DFT results

Q: What does r²SCAN give for Rh$_3$In$_3$Ge$_4$ in Im$\bar{3}$m?
A: The bulk modulus K is 115 GPa.

Task: estimate the r²SCAN+rVV10 result for the GeTe$_3$(210) surface in P4/mmm (remark: perhaps lowered by a distortion).
Answer: specific surface energy 0.29 J/m²

Q: What does Meep, on r²SCAN with the gap of HSE06 give for Zn$_2$W$_3$O$_8$ in P6$_3$mc?
A: The flat-lens zone efficiency η under 633 nm illumination is 63 %.

Q: What does AMSET without the carriers' screening of phonons (r²SCAN's bands fitted to HSE06's, with spin-orbit coupling) give for Bi$_6$UO$_{12}$ in R$\bar{3}$ (temperature: 900, bands: hse06, carriers: electrons, doping: 19)?
A: The n-type carrier mobility at 900 K computed with AMSET is 0.0 cm2/V·s, the AMSET electron mobility along the second-best axis at 900 K is 0.0 cm2/V·s, the Fröhlich scattering fraction for electrons in the impurity-free crystal at 900 K is 67 %, the Fröhlich scattering rate for electrons in the pristine material at 900 K is 579.4 per ps, the electron drift mobility μ computed using AMSET at a carrier density of 10¹⁹ cm⁻³ and 900 K is 0.0 cm2/V·s and the electrical conductivity at an electron concentration of 10¹⁹ cm⁻³ and 900 K (AMSET) is 0.00 S/cm.

Task: estimate the self-consistent phonons (a learned potential corrected by r²SCAN, on DFT's structure as the potential relaxed it when warm) result for Li$_3$Pd$_2$CuH$_9$ in P$\bar{3}$m1 (temperature: 10).
Answer: lowest static phonon frequency in the supercell at 10 K (SCPH, r2SCAN-corrected potential) 66 cm-1, SCPH static frequency of the lowest cell-doubling phonon at 10 K with an r2SCAN-corrected MLIP 78 cm-1, static frequency of the lowest Γ-point optical phonon at 10 K from SCPH with an r2SCAN-corrected potential 141 cm-1, anharmonicity measure σ including zero-point motion at 10 K from SCPH with an r2SCAN-corrected potential 0.37, mean atomic volume at 10 K by SCPH with an r²SCAN-corrected machine-learned force field 8.29 Å³/atom and SCPH lattice vibrational free energy at 10 K (r2SCAN-corrected machine-learned force field) 112.7 meV atom⁻¹

Task: estimate the Boltzmann equation in PET-MAD, on a structure that the potential relaxed and DFT didn't result for PbSnGe2Te4 in R3m (temperature: 300).
Answer: wave-like tunneling fraction of κ$_L$ at room temperature from the Boltzmann transport equation with a machine learning potential 22.17 %, relative contribution of four-phonon processes to the scattering of heat-carrying modes at room temperature, from the Boltzmann transport equation with a machine-learned potential 16.7 %, mean free path above which phonons carry half of the heat at room temperature (Boltzmann transport, machine-learned potential) 6.3 nm, κ$_L$ along a at room temperature (MLIP, BTE) 1.29 W/mK, b-axis lattice thermal conductivity at room temperature (machine-learned interatomic potential, phonon BTE) 1.29 W/mK and phonon thermal conductivity along the c axis at room temperature from the BTE with an ML potential 0.79 W/mK

Task: estimate the r²SCAN result for the Sr$_2$Bi$_2$ZnTi$_3$O$_{12}$(221) surface in Cmm2 (remark: may be polar).
Answer: specific surface energy 1.05 J/m²

Q: What does r²SCAN+rVV10 give for CsZnPbSb in I4/mmm?
A: The net magnetization is 0.00 Bohr magnetons per atom.

Task: estimate the r²SCAN result for the Ni$_{15}$Zn$_4$As(103) surface in P4/mmm.
Answer: specific surface energy 2.22 J/m²

Q: What does HSE give for Cd$_2$SbAs in P2$_1$/c?
A: The calculated smallest direct gap is 0.54 eV.

Q: What does r²SCAN+rVV10 give for Cd$_3$In$_4$Al in I4/mmm?
A: The plasma frequency ω$_p$ along a is 9.45 eV, the plasma energy along the b direction is 9.45 eV, the c-axis plasma frequency is 9.26 eV and the largest principal plasma frequency is 9.45 eV.

Q: What does Boltzmann equation in PET-MAD, on a structure that the potential relaxed and DFT didn't give for NaScO$_2$ in R$\bar{3}$m (temperature: 300)?
A: The wave-like tunneling fraction of κ$_L$ at room temperature from the Boltzmann transport equation with a machine learning potential is 2.14 %, the relative contribution of four-phonon processes to the scattering of heat-carrying modes at room temperature, from the Boltzmann transport equation with a machine-learned potential is 10.9 %, the mean free path above which phonons carry half of the heat at room temperature (Boltzmann transport, machine-learned potential) is 13.6 nm, the κ$_L$ along a at room temperature (MLIP, BTE) is 14.69 W/mK, the b-axis lattice thermal conductivity at room temperature (machine-learned interatomic potential, phonon BTE) is 14.69 W/mK and the phonon thermal conductivity along the c axis at room temperature from the BTE with an ML potential is 5.62 W/mK.

Q: What does r²SCAN give for the (101) surface of PaSn4 in I4/m?
A: The specific surface energy is 0.66 J/m².

Task: estimate the r²SCAN result for the praseodymium scandate(121) surface in Pnma.
Answer: specific surface energy 1.33 J/m²

Q: What does HSE give for CsK2P in Fm-3m?
A: The m$_h$* in the lightest direction (HSE06) is 1.27 mₑ, the largest principal hole effective mass (HSE06) is 1.27 mₑ, the minimum vertical separation between the two highest valence bands near the VBM (HSE06) is 0.00 eV and the assured DOS mass m$_d$* for holes from HSE06 is 7.34 mₑ.

When BaFeO3 (Pm-3m) is measured, the saturation moment per atom is 0.7 μB (cubic perovskite, powder, in a saturating field, magnetisation).
Task: estimate the r²SCAN+U result for cubic BaFeO$_3$ in Pm$\bar{3}$m.
Answer: highest magnetic moment on any atom 3.60 μB, μ$_{0M}$ 0.75 T, magnitude of the spin polarization at the Fermi level 61 % and min(E$_{non}$-FM) − E$_{FM}$ 30 meV per magnetic atom